Computed values

According to DFT-HSE06, olivine-type InLiO4Si has a computed least direct gap of 5.10 eV. According to DFT-r2SCAN, Sr3AlGe2 in Pnma has a shear modulus of 24 GPa and a Young's modulus of 58 GPa. At the DFT-r2SCAN level, Hf6Rh7Ga16 in Fm-3m shows a net moment of 0.00 μB/atom. According to the study of adsorption in HSE06 (starting from r2SCAN's structures), the Ge3Ni2O8(100) surface in C2/m, no. 12 has an adsorption energy of CO by HSE06 of -0.44 eV. At the DFT-r2SCAN level, NiRhAl in P-3m1 shows a computed band gap of 0.00 eV. According to DFT-r2SCAN, Cr4Si5Zr2 in Ibam, no. 72 (no spin) has an energy of formation of -0.45 eV/atom. At the r2SCAN, against HSE06's band edges level, interstitial Zn in CdAsP in I212121 shows a defect's donor level, below the conduction-band bottom of 0.20 eV and a defect's deepest level, from the nearer band edge of 0.20 eV. At the DFT-r2SCAN level, the AuCu18P18Sr17(310) surface in C2, no. 5 shows a surface energy of 0.95 J/m2. At the DFT-r2SCAN level, the zircon O4TbV(100) surface shows an adsorption energy of H2O on a metal or metalloid ion of -0.89 eV, an adsorption energy of NH3 on a metal or metalloid ion of -0.99 eV and an adsorption energy of H2O on a metal or metalloid ion less that of NH3 of 0.10 eV. At the DFT-r2SCAN level, the (010) surface of TiNb2C3 in Immm shows a work function of 3.62 eV. At the r2SCAN+rVV10 level, Au2TlSb2 in C2/m shows a density of 11.09 g/cm³, an energy above competing phases of 6 meV/atom, a cohesive energy of 3.18 eV/atom and a states at Fermi level of 0.27 per eV per atom. At the r2SCAN+rVV10 level, Ti4SnSe8 in R-3m shows a volume of 23.9 Å³/atom. According to DFT-PBEsol, the LaMgPd(10-10) surface in P-62m, no. 189 has a surface energy of 1.04 J/m2. At the DFT-r2SCAN level, the Cr5W3(001) surface in Amm2, no. 38 shows a surface energy of 3.00 J/m2. At the r2SCAN+U+rVV10 level, Mg2MnO6W in R3, no. 146 shows a bulk modulus of 153 GPa. At the DFT-r2SCAN level, Ga2IrRe in Fm-3m, no. 225 shows a computed band gap of 0.00 eV. At the a hybrid's calculation of manganese's light (HSE06 ΔSCF on r2SCAN+U's structure, scaled to measurement) level, Ca2O8Sn3 in C2/m, no. 12 shows an energy of Mn²⁺'s emission of 2.018 eV. According to DFT-r2SCAN, Y24Al7IrO48 in P1 (remark: the magnetic order is undecided) has a net moment of 0.03 μB/atom. According to DFT-r2SCAN, CMn3Sn in Pm-3m, no. 221 has a bulk modulus of 95 GPa. At the DFT-HSE06 level, BiIrSe in P213 shows a computed band gap of 1.18 eV. According to RPBE, the B6Co21Sn2(111) surface in Fm-3m, no. 225 has an adsorption energy of O by RPBE of -0.317 eV. At the DFT-HSE06 level, Bi5NaNb4O18 in Cm, no. 8 shows a volume of 13.7 Å³/atom. According to DFT-r2SCAN, the LiPdSr3(2-10) surface in P-1, no. 2 has a surface energy of 0.42 J/m2. According to a search for hops corrected in HSE06 (with a learned potential, which alone relaxed some or all structures), O4SiTi in F-43m, no. 216 has a migration barrier for interstitial Cu along the easiest path, by HSE06 of 0.612 eV.